Q: What does PBE+D4 give for Ba2Sb2Zn (Ibam, #72) (remark: doubtful: it includes the strain energy of another functional's geometry)?
A: The energy of formation is -0.83 eV/atom.

Q: What does PBE give for CNbTa (P3m1, #156)?
A: The bulk modulus is 240 GPa.

Q: What does LDA give for InLuO8Ta2 (P2, #3) (biaxial ε∥ = +3%, (001) plane)?
A: The energy relative to the unstrained cell is 18.36 meV/atom and the mean in-plane stress, positive in tension is 7.973 GPa.

Task: estimate the EAM (force field) result for L10 FeNi (-4.5% (001) biaxial strain, out-of-plane dimension fixed) (remark: without LO-TO splitting).
Answer: top optical phonon 665 cm-1

Task: estimate the PBE result for S4VW (P-6m2, #187).
Answer: density of states within about 0.2 eV of the Fermi level 0.261 states/eV per atom, spin polarisation near the Fermi level -43.07 % and largest spin moment on one atom 0.950 μB

Task: estimate the AM05 result for B2SiTa3 (P-3m1, #164).
Answer: density of states within about 0.2 eV of the Fermi level 0.366 states/eV per atom

Q: What does PET-MAD-S 1.6 (machine-learned potential) give for fluorite-type Al2Cu (biaxial ε∥ = +0.5%, (111) plane)?
A: The energy relative to the unstrained cell is 0.547 meV/atom and the mean in-plane stress, positive in tension is 1.109 GPa.

Task: estimate the PBE+D3(BJ) result for HfS7SeTi3 (P3m1, #156) (at a pressure of 4.5 GPa).
Answer: density of states within about 0.4 eV of the Fermi level 0.215 states/eV per atom

Q: What does r²SCAN give for O6TeW (P4mm, #99) (remark: doubtful)?
A: The hole mass (harmonic mean over directions) is 1.398 m_e.

Task: estimate the vdW-DF2 result for Mn2SbP2 (P63/mmc) (remark: doubtful: it includes the strain energy of another functional's geometry).
Answer: energy of formation 0.28 eV/atom

Task: estimate the GFN1-xTB (tight binding) result for Ge5Si (P-3m1, #164).
Answer: shear modulus (Hill average) 36.10 GPa, Young's modulus (Hill average) 92.49 GPa, elastic constant C11 122.8 GPa, elastic constant C12 47.81 GPa, elastic constant C13 40.92 GPa and elastic constant C33 128.6 GPa

Task: estimate the PBEsol result for alpha-CoNaO2.
Answer: shear modulus (Hill average) 93.14 GPa, Young's modulus (Hill average) 232.1 GPa, elastic constant C11 334.5 GPa, elastic constant C12 94.34 GPa and elastic constant C13 77.66 GPa

Task: estimate the PBE result for O8P2Zn3 (C2/c, #15) (-2.4% uniaxial strain parallel to [001]).
Answer: lattice constant a 8.370 Å, lattice constant b 5.712 Å, lattice constant c 15.24 Å, density 3.632 g/cm³, mean distance to the nearest neighbour 1.636 Å and shortest distance from P to its first shell of neighbours 1.530 Å
Measurements on O8P2Zn3 (C2/c) find a = 8.14, b = 5.63, c = 15.04 Å (on the paper's own axes). Measurements on unstrained O8P2Zn3 (monoclinic, C2/c) find a density of 3.83 g/cm³.

Q: What does PBE give for Fe2NaS4 (P2/m, #10)?
A: The density of states within about 0.2 eV of the Fermi level is 0.736 states/eV per atom, the spin polarisation near the Fermi level is -95.06 % and the largest spin moment on one atom is 1.378 μB.

Task: estimate the PBEsol result for Ag2GePbSe4 (I-4, #82).
Answer: mean electron mass 0.40 m_e

Q: What does rev-vdW-DF2 give for ordered WSe0.5Te1.5 (P3m1, #156) (biaxial ε∥ = -0.8%, (0001) plane)?
A: The volume is 24.0 Å³/atom.

Q: What does PBE+U give for MnO2Zn (P3m1, #156) (ISPIN = 1) (remark: doubtful: it includes the strain energy of another functional's geometry)?
A: The energy relative to the ferromagnetic start is 4328 meV per Mn atom.

Q: What does LDA+U give for AlCu2InO4 (Imm2, #44) (+1% (100) biaxial strain, out-of-plane dimension fixed)?
A: The calculated smallest direct gap is 1.089 eV.

Q: What does PBEsol give for C3GeSi4 (P-43m, #215) (biaxial ε∥ = +1%, (001) plane)?
A: The volume is 12.8 Å³/atom.

Task: estimate the r²SCAN result for PbTeO3 (P21/m) (remark: doubtful: it includes the strain energy of another functional's geometry).
Answer: energy of formation -1.23 eV/atom

Task: estimate the PBEsol result for C2Co3Ni (Pm, #6) (biaxial ε∥ = -2.4%, (001) plane).
Answer: lattice constant a 4.189 Å, lattice constant b 2.774 Å, lattice constant c 4.506 Å, density 8.230 g/cm³, mean distance to the nearest neighbour 1.857 Å and shortest distance from Ni to its first shell of neighbours 1.906 Å

Q: What does PBEsol give for La4O12Zr3 (R-3, #148) (under +3% shear between [11-20] and [0001])?
A: The mean distance to the nearest neighbour is 2.135 Å, the shortest distance from La to its first shell of neighbours is 2.376 Å and the longest distance from La to its first shell of neighbours is 2.574 Å.

Task: estimate the PBE result for Y4PO4Cl (C2/m).
Answer: volume 18.1 Å³/atom

Q: What does MACE-MPA-0 (machine-learned potential) give for CuPt (Pm-3m, #221)?
A: The energy relative to the Cmmm structure is -14.74 meV/atom.